DFT results

Experiment gives CdPtF6 (R-3) a density of 6.28 g/cm³ (LiSbF6 type, powder) and a = 5.118, c = 14.623 Å (diffraction). PBEsol gives CdPtF6 (R-3) a density of 6.352 g/cm³, a mean distance to the nearest neighbour of 1.975 Å, a lattice constant a of 5.124 Å, a lattice constant c of 14.54 Å and a mean distance from the Cd site to its 6 nearest neighbours of 2.227 Å. PBEsol gives spinel MgRh2O4 (Fd-3m) (+2% biaxial strain in the (111) plane) an electron effective mass of 0.64 m_e. PBE predicts that Pb3ZrTi2O9 (Cmmm) (remark: doubtful) has a hole mass (harmonic mean over directions) of 0.494 m_e. MACE-MPA-0 (machine-learned potential) gives Sc3AlO6 (Cm) a formation energy of -3.48 eV/atom. optB88-vdW gives ZnSb2 (Pa-3) a density of states within about 0.4 eV of the Fermi level of 0.547 states/eV per atom. LDA predicts that Sc2AlIn3N6 (C2/m) (+1.12% shear strain between [100] and [010]) (remark: doubtful) has an electron effective mass of 0.57 m_e. PBEsol predicts that Co2NiSi6 (P-3m1) (-1.5% biaxial strain in the (0001) plane, other dimensions held) has a theoretical band gap of 0.00 eV. PBEsol gives alpha-Co (P63/mmc) (-1.2% biaxial strain in the (0001) plane) (remark: without LO-TO splitting) a highest zone-center phonon of 267 cm-1. PBEsol gives CoAg3 (Pmm2) a theoretical band gap of 0.00 eV. PBEsol gives a 2D sheet of Ge2PbC3 (+2.4% biaxial strain in its plane) a density of states within about 0.2 eV of the Fermi level of 0.157 states/eV per atom, an energy relative to the unstrained cell of 15.56 meV/atom and a mean in-plane stress, positive in tension of 7.953 N/m. In experiments on Ni (Fm-3m), the ordered moment is 0.62 μB (for Ni, neutron scattering). LDA gives Ni (Fm-3m) a density of states within about 0.2 eV of the Fermi level of 1.620 states/eV per atom, a mean Fermi velocity of 2.913 10⁵ m/s, a spin polarisation near the Fermi level of -80.08 % and a largest spin moment on one atom of 0.618 μB. PBE0@PBE gives AlInGa4As6 (Cm) (+2.4% biaxial strain in the (001) plane) (remark: doubtful: a single step from semilocal orbitals may not be sound here) a theoretical band gap of 1.33 eV. PET-MAD-S 1.6+D3(BJ) (machine-learned potential) gives tetragonal LaOBiS2 (+1.5% uniaxial strain along [110]) a lowest optical phonon at the zone centre (negative if imaginary) of -50.16 cm⁻¹. r²SCAN gives AsNbO4 (P-1) a formation energy of -2.20 eV/atom. r²SCAN predicts that Ag (Fm-3m) (at 9 GPa) has a density of states within about 0.2 eV of the Fermi level of 0.245 states/eV per atom and a mean Fermi velocity of 15.09 10⁵ m/s. PBE predicts that a 2D sheet of TiGeS2Se2 (on the lattice of SnGeS2Se2) has a mean distance to the nearest neighbour of 2.509 Å, a height between the outermost atoms of 3.066 Å and a mean distance from the Ti site to its 6 nearest neighbours of 2.552 Å.